compound; symmetry; measured; theory; result
hexagonal K2LiCuTe2; P-6m2; -; r²SCAN+rVV10; "crystal density 3.86 g cm⁻³; formation energy ΔE_cp relative to the most competing phases 41 meV/atom; atomization energy per atom 3.03 eV atom⁻¹"
rhombohedral CaMnN2; R-3m; -; r²SCAN+rVV10; "highest magnetic moment on any atom 2.63 μ_B; J_s 0.00 T; energetic preference for ferromagnetism over the lowest-lying alternative ordering -7 meV per magnetic atom"
norsethite barium magnesium carbonate; R-3c; formation enthalpy = -2351 kJ/mol (298.15 K, temperature dependence of the solubility product); r²SCAN+rVV10; formation enthalpy -2.38 eV atom⁻¹
tetragonal PdAu; I41/amd; -; r²SCAN+rVV10; atomic volume 15.9 Å3/atom
Ta6CoGe2; I4/mcm; -; GGA-PBE; atomic volume 16.6 Å3/atom
tetragonal hafnium germanate (HfGeO4); I41/amd; -; GGA-PBE; formation enthalpy -2.53 eV atom⁻¹
monoclinic CuGe4P3; Pc; -; r²SCAN; net magnetic moment μ 0.00 μB per atom
Sr2AsCl; R-3m; -; HSE06 with spin-orbit coupling; calculated electronic band gap 1.94 eV